{"compound": "trigonal RuCu2Al6", "space_group": "P-3m1", "system": "Ni_Cu, substitution level 1/8", "method": "PBE", "remark": "doubtful: it includes the strain energy of another functional's geometry", "ΔE_sub [eV]": -0.77}
{"compound": "α-CaAlF5", "system": "neutral O_i, 28-atom supercell, elemental reference states", "method": "SevenNet-l3i5 (machine-learned potential)", "E_form [eV]": 2.92}
{"compound": "Sc6InAlC2", "space_group": "P4/mmm", "system": "Ti substituting for Sc (site 3 of 3), 1 in 18", "method": "PBEsol", "ΔE_sub [eV]": 0.18}
{"compound": "tetragonal PtBi2", "space_group": "I4/mmm", "system": "(1 0 0) face, film thickness 6.8 Å", "method": "PBE", "work function Φ [eV]": 4.17}
{"compound": "orthorhombic ScMnNi2P2", "space_group": "Pmc2_1", "system": "(0 1 0) face, film thickness 20.6 Å", "method": "PBEsol", "γ_surf [J m-2]": 1.93}
{"compound": "monoclinic ordered Cd0.125Hg0.25Zn0.625S", "space_group": "Pm", "method": "PBE+D3(BJ)", "electron effective mass [m0]": 0.14}
{"compound": "CrSb", "system": "(10-10) film, about 10 Å thick", "method": "PBEsol", "work function Φ [eV]": 4.85}
{"compound": "MoS2", "system": "Cl_S in a sheet, doped with 4.17% chlorine", "method": "LDA", "remark": "doubtful", "work function Φ [eV]": 4.50}
{"compound": "rhombohedral PbSnSeTe", "space_group": "R3m", "system": "neutral V_Te, 28-atom supercell, elemental reference states", "method": "PBEsol", "E_form [eV]": 1.71}
{"compound": "monoclinic Co3Al8", "space_group": "C2/m", "method": "LDA", "enthalpy of formation [eV atom⁻¹]": -0.30}
{"compound": "tetragonal Ga2S2Te", "space_group": "I4_1md", "method": "HSE06@PBE", "theoretical direct gap Eg,dir [eV]": 2.918}
{"compound": "rhombohedral NiCoO2", "space_group": "R-3m", "system": "(11-20) face, film thickness 4.2 Å", "method": "PBEsol", "electronic density of states near the Fermi level (within about 0.2 eV) [states/eV per atom]": 1.034}
{"compound": "rhombohedral HfSiC2", "space_group": "R3m", "system": "(11-20) face, film thickness 6.6 Å", "method": "PBE", "electron affinity [eV]": 2.99}
{"compound": "AlB3N2AsP", "space_group": "Cm", "method": "PET-OMat-S (machine-learned potential)", "frequency of the highest optical mode at Γ in the computed cell [cm⁻¹]": 1203}
{"compound": "Ru", "system": "slab cut parallel to the (10-10) plane, ca. 7 Å thick, outermost ruthenium exchanged for iridium", "method": "PBE", "electronic density of states near the Fermi level (within about 0.2 eV) [states/eV per atom]": 1.036}
{"compound": "hexagonal ordered In0.5Ga0.5Se", "space_group": "P6_3mc", "system": "2D sheet, 1 monolayer", "method": "LDA", "theoretical direct gap Eg,dir [eV]": 1.677}
{"compound": "hexagonal SrCuP", "space_group": "P6_3/mmc", "system": "Mn_Cu, substitution level 1/8", "method": "PBEsol", "cell length a [Å]": 4.059, "length of lattice vector c [Å]": 8.548, "⟨d⟩ from the doped site to its 3 NNs [Å]": 2.361, "relative change in mean atomic volume [%]": 0.922}
{"compound": "InAlPAs", "space_group": "R3m", "system": "neutral As-on-In antisite, 28-atom cell, from the pure elements", "method": "MACE-MPA-0+D3(BJ) (machine-learned potential)", "E_form [eV]": 1.11}
{"compound": "YMn6Sn4Ge2", "space_group": "P6/mmm", "experiment": "ordered moment 2.19 μB (hexagonal, Ge on 2c, single crystal, for Mn, 1.5 K, single-crystal neutron diffraction)", "method": "PW91", "electronic density of states near the Fermi level (within about 0.4 eV) [states/eV per atom]": 0.570, "degree of spin polarisation around EF [%]": -12.75, "maximum local spin moment [μB]": 2.191}
{"compound": "rhombohedral TlIn", "space_group": "R-3m", "system": "(10-10) face, film thickness 6.0 Å", "method": "PBE", "mean nearest-neighbour distance [Å]": 3.147, "film thickness (nucleus to nucleus) [Å]": 3.549, "minimum distance between any two atoms [Å]": 3.059}
{"compound": "TiS", "system": "slab cut parallel to the (11-20) plane, ca. 8 Å thick, outermost sulfur exchanged for selenium", "method": "BLYP", "net spin moment [μB per atom]": 0.00}
{"compound": "tetragonal Fe2As", "space_group": "P4/nmm", "experiment": "a = 3.634, c = 5.985 Å (Cu2Sb type)", "method": "PBEsol", "cell length a [Å]": 3.573, "length of lattice vector c [Å]": 5.760, "ρ_calc [g/cm3]": 8.430, "mean nearest-neighbour distance [Å]": 2.359, "minimum distance between any two atoms [Å]": 2.357}
{"compound": "monoclinic PdTa2S2Se4", "space_group": "Cm", "system": "2D sheet, 2 ML", "method": "r2SCAN+rVV10", "electronic density of states near the Fermi level (within about 0.2 eV) [states/eV per atom]": 0.124}
{"compound": "rhombohedral Sc2YAl2N5", "space_group": "R-3m", "method": "PBEsol", "cell length a [Å]": 3.123, "length of lattice vector c [Å]": 37.80}
{"compound": "beta-ThCl4", "system": "(1 1 0) face, film thickness 14.9 Å", "method": "r2SCAN", "mean nearest-neighbour distance [Å]": 2.701, "film thickness (nucleus to nucleus) [Å]": 15.29, "minimum distance between any two atoms [Å]": 2.549}
{"compound": "MgCN2", "space_group": "R-3m", "system": "neutral Mg vacancy, 32-atom cell, from the pure elements", "method": "r2SCAN", "E_form [eV]": 7.33}
{"compound": "L12 TiPt3", "system": "(1 1 1) face, film thickness 13.5 Å", "method": "LDA", "electronic density of states near the Fermi level (within about 0.2 eV) [states/eV per atom]": 0.416}
{"compound": "orthorhombic Sc3RuC4", "space_group": "Immm", "system": "(1 0 0) face, film thickness 4.9 Å", "method": "r2SCAN", "work function Φ [eV]": 3.61}
{"compound": "monoclinic ordered Zr0.25Hf0.25Ti0.5N", "space_group": "C2/m", "method": "PBE", "enthalpy of formation [eV atom⁻¹]": -1.81}
{"compound": "orthorhombic ordered InP0.25As0.75", "space_group": "Pmm2", "system": "Te_As (site 2 of 2), doped with 8.33% tellurium", "method": "PBE", "cell length a [Å]": 4.370, "lattice constant b [Å]": 8.737, "length of lattice vector c [Å]": 6.178, "⟨d⟩ from the doped site to its 4 NNs [Å]": 2.935, "relative change in mean atomic volume [%]": 2.291}
{"compound": "Sr2AlGaGe2", "space_group": "Pmm2", "method": "r2SCAN", "remark": "doubtful: the k-mesh, or the interpolation on it, may be too coarse", "avg. distance from Al to its 3 NNs [Å]": 2.474, "avg. distance from Ga to its 3 NNs [Å]": 2.476}
{"compound": "hexagonal MoSSe", "space_group": "P6_3mc", "system": "2D sheet, 3 ML", "method": "optB88-vdW", "remark": "doubtful: the gap is so narrow that the bands may be inverted", "electron effective mass [m0]": 0.70}